Computed values

With HSE06+D3(BJ), we obtain for Po₃Bi₂ (space group R-3m) (remark: doubtful: it includes the strain energy of another functional's geometry) a ΔE_f of -0.15 eV per atom. With SevenNet-l3i5 (machine-learned potential), we obtain for TaTi₂ (space group Cmmm) (remark: doubtful: it relaxed to a cell whose proportions differ from the given one's by over 8%; without LO-TO splitting) a highest phonon wavenumber at q = 0 (without LO–TO splitting) of 142 cm⁻¹. Calculations on CeCu₂Si₂ (space group I4/mmm) (P = 12 GPa) with MACE-MPA-0 (machine-learned potential) yield a lowest zone-center optical phonon frequency (negative if imaginary) of 97.45 cm⁻¹. Calculations on Mn₅FePt₂Ni₈ (space group P-1) ((001) plane strained biaxially by -1%) with DFT-PBEsol yield a mean density of states in a window of roughly ±0.4 eV centred on E_F of 1.211 states/eV per atom, a spin polarisation near the Fermi level of 13.55 %, a maximum atom-resolved spin moment of 3.211 μ_B, an elastic strain energy of 2.116 meV/atom and a mean in-plane stress σ_∥ (positive = tensile) of -2.969 GPa. Calculations on In₂AlBN₄ (space group R3m) with PET-OMAD-S (machine-learned potential) yield a ΔE_f of -0.26 eV per atom. With DFT-r2SCAN, we obtain for ordered AcY₂O₄I₀.₅Br₀.₅ (space group I4/mmm) a density ρ of 6.088 g/cm³, a mean distance to the closest neighbouring atom of 2.430 Å, a unit-cell edge length a of 5.726 Å, a c of 19.04 Å and a mean bond length between the Y site and its 4 nearest neighbours of 2.197 Å. With DFT-HSE06, we obtain for AgCSe₃ (space group R-3c) (remark: doubtful: it includes the strain energy of another functional's geometry) a ΔE_f of 0.45 eV per atom. Calculations on Ce₂HfN₂S₂ (space group I4/mmm) with rMS-RPBEl yield a mean density of states in a window of roughly ±0.2 eV centred on E_F of 1.171 states/eV per atom, a spin polarisation near the Fermi level of 97.65 % and a maximum atom-resolved spin moment of 0.894 μ_B. Calculations on Ge₇Si₄C₃ (space group R3m) ((0001) biaxial strain, ε_∥ = +2.4%, ε_⊥ = 0) with GFN1-xTB (tight binding) yield a mean density of states in a window of roughly ±0.4 eV centred on E_F of 0.127 states/eV per atom. Calculations on Pb₄GeTe₅ (space group I4) with DFT-r2SCAN yield a ΔE_f of -0.40 eV per atom. With DFT-r2SCAN, we obtain for Ti₇C₂N₅ (space group C2/m) (P = 8 GPa) a d_max from N to its first coordination shell of 2.137 Å and a volume change of -2.633 %. Calculations on Y₂NiZn (space group P2₁/m) (+1.6% [001] uniaxial strain) with DFT-PBEsol yield a cell volume per atom of 20.8 Å^3/atom. With DFT-HSE06, we obtain for Pb3GeSe4 (space group R-3m) a theoretical bandgap energy of 0.61 eV. With DFT-PBEsol, we obtain for ordered Sn₀.₂₅Ge₀.₃₇₅Si₀.₃₇₅ (space group Amm2) a ΔE_f of 0.10 eV per atom. Calculations on Ni₃Au₂AgIn₂ (space group Amm2) with DFT-r2SCAN (remark: doubtful: the average over energy may be far from the value at the Fermi level itself, and can even change the other way) yield a mean density of states in a window of roughly ±0.2 eV centred on E_F of 0.538 states/eV per atom. Calculations on ZrPt2Ni (space group I4/mmm) with DFT-r2SCAN yield a bulk modulus B_0 of 220 GPa. Calculations on Ca₃SiO (space group Imma) with DFT-HSE06 yield a theoretical bandgap energy of 0.62 eV. Measurements on it find a band gap of 0.87 eV (powder, diffuse reflectance). Calculations on HfTiPtS₆ (space group Cm) with DFT-HSE06 yield a theoretical minimum vertical band gap of 1.525 eV. Calculations on LiAg₂TaSe₄ (space group P-42m) with DFT-HSE06 yield a ΔE_f of -0.77 eV per atom. Calculations on SrSiF6 (space group R-3) (on the lattice of SrGeF6) with DFT (LDA) (remark: doubtful: it relaxed to a cell whose proportions differ from the given one's by over 8%) yield a theoretical minimum vertical band gap of 7.594 eV. With PBEsol+U, we obtain for LaMnSbO₆ (space group P312) an average electron effective mass of 1.55 m₀. Calculations on Sr₃Ga₃Ge₂TaO₁₄ (space group P321) ((0001) plane strained biaxially by +3%) with DFT-r2SCAN (remark: doubtful) yield a harmonic mean of the directional hole effective masses of 3.052 m₀. Calculations on AuCd₂SnBi (space group P3m1) with r2SCAN+rVV10 yield a cell volume per atom of 26.1 Å^3/atom. With SG4, we obtain for La5As4Sb (space group I4/mmm) (+1.5% biaxial strain in the (001) plane) a cell volume per atom of 30.1 Å^3/atom. With MACE-MPA-0 (machine-learned potential), we obtain for MgCoIrSn (space group F-43m) a lowest zone-center optical phonon frequency (negative if imaginary) of 151.6 cm⁻¹. With DFT-PBEsol, we obtain for ordered SnCd₃Se₃Te₀.₅S₀.₅ (space group Imm2) a mean density of states in a window of roughly ±0.4 eV centred on E_F of 0.154 states/eV per atom. Calculations on Sc₄Co (space group I4/m) with DFT-PBEsol yield a theoretical bandgap energy of 0.00 eV. With DFT-r2SCAN, we obtain for ReTe₂ (space group P-6m2) a mean density of states in a window of roughly ±0.2 eV centred on E_F of 0.678 states/eV per atom. With DFT-r2SCAN, we obtain for CdHg2S2Se (space group R3m) (-2.25% biaxial strain in the (0001) plane, other dimensions held) a mean distance to the closest neighbouring atom of 2.539 Å, a min. S–1NN distance of 2.514 Å and a d_max from S to its first coordination shell of 2.546 Å. Calculations on ordered Rb₀.₅K₀.₅Cu₂Cl₂I (space group Pm) ((100) plane strained biaxially by +1.5%) with optB88-vdW yield a theoretical minimum vertical band gap of 2.231 eV. With DFT-PBEsol, we obtain for CaAu₃Ni₂ (space group P6/mmm) (using the BaAu₃Ni₂ cell parameters) a bulk modulus B_0 of 94 GPa. With r2SCAN+D3(BJ), we obtain for MoTe₂ (space group P2₁/m) a cell volume per atom of 25.7 Å^3/atom. As measured, MoTe2 (P63/mmc) has a volume of 24.96 Å³/atom (diffraction).